DFT results

GaY2LiO (space group P4/mmm, No. 123) by r2SCAN => atomic volume 18.0 Å3/atom
B3 AlP by r²SCAN+rVV10 => atomic volume 20.5 Å3/atom
Ni4SrO8 (space group R-3m, No. 166) by r²SCANh => atomic volume 12.6 Å3/atom
In9Rh4Y11 (space group Cmmm, No. 65) by r2SCAN => atomic volume 24.3 Å3/atom
Sn8Co (space group P-62m, No. 189) by r2SCAN => atomic volume 25.2 Å3/atom
SrICl (space group Pnma, No. 62) by r²SCAN+rVV10 => atomic volume 35.4 Å3/atom
Na2S4O6·2H2O (space group C2, No. 5) by r2SCAN => atomic volume 13.3 Å3/atom
CoB (space group Pnma, No. 62) by r2SCAN => atomic volume 7.5 Å3/atom; vs lab value: volume = 7.86 Å³/atom (diffraction)
MoHfSb4 (space group Cm, No. 8) by r²SCANh => atomic volume 22.9 Å3/atom
Pt5Rh (space group C2/m, No. 12) by r2SCAN => atomic volume 15.1 Å3/atom
CuY2Se (space group R-3m, No. 166) by r2SCAN => atomic volume 23.8 Å3/atom
Ga3Pd2Ce (space group P6/mmm, No. 191) by r²SCAN+rVV10 => atomic volume 17.7 Å3/atom; vs lab value: volume = 17.88 Å³/atom (diffraction)
Al4Cr (space group Im-3m, No. 229) by r2SCAN => atomic volume 18.2 Å3/atom
Zr2BS (space group P63/mmc) by r2SCAN => atomic volume 16.6 Å3/atom
Pr2Ni (space group Pnma), no spin by r2SCAN => atomic volume 26.2 Å3/atom
Mn2BaAs2 (space group I4/mmm, No. 139) by r2SCAN => atomic volume 23.4 Å3/atom